We ran DFT (LDA) on Hf2S3Se (space group Pm) (-1.5% biaxial strain in the (100) plane) and found that its strain energy E_s is 6.040 meV atom⁻¹ and its mean in-plane stress σ_∥ (positive = tensile) is -2.708 GPa.
We ran DFT-PBEsol on TaSi2 (space group Fddd) (+6.75% [100]/[001] shear strain) and found that its min. optical phonon freq. at Γ (imag. as negative) is 139.6 cm-1.
We ran DFT-HSE06 on NiPtGeSi (space group Pmn2_1) and found that its calculated electronic band gap is 0.00 eV.
When delafossite PdCoO2 (space group R-3m) (-1.6% biaxial strain in the (10-10) plane) is calculated with DFT-r2SCAN (remark: without LO-TO splitting), the highest phonon wavenumber at q = 0 (without LO–TO splitting) is 748 cm-1. Experiment gives unstrained PdCoO2 (delafossite, R-3m) a highest zone-centre phonon of 730 cm⁻¹ (single crystal).
We ran DFT-PBEsol on MgTiRhGa (space group F-43m) and found that its directional harmonic mean hole mass ⟨1/m_h*⟩⁻¹ is 0.922 m₀, its VRH shear modulus G is 53.02 GPa, its Young's modulus E in the Hill approximation is 141.6 GPa, its C11 is 168.3 GPa and its C12 is 130.0 GPa.
When infinite-layer CuSrO2 (space group P4/mmm) (+2.25% uniaxial deformation along [100], cell otherwise fixed) is calculated with DFT-r2SCAN (remark: without LO-TO splitting), the highest phonon wavenumber at q = 0 (without LO–TO splitting) is 507 cm-1. As measured, unstrained CuSrO2 (Cmcm) has a highest zone-centre phonon of 580 cm⁻¹ (single crystal, polarized far-infrared reflectivity fit).
We ran DD-RSH-CAM on K3Cs5S2Se2 (space group Cm) (-1.2% uniaxial deformation along [100]) and found that its calculated electronic band gap is 4.00 eV.
We ran DFT-PBEsol on ordered Mg0.25Zn0.75Te (space group P-43m) (-1.5% isotropic strain within the (110) plane) and found that its min. optical phonon freq. at Γ (imag. as negative) is 48.59 cm-1, its average ε_∞ is 8.097 and its orientationally averaged refractive index in the long-wavelength limit is 2.846.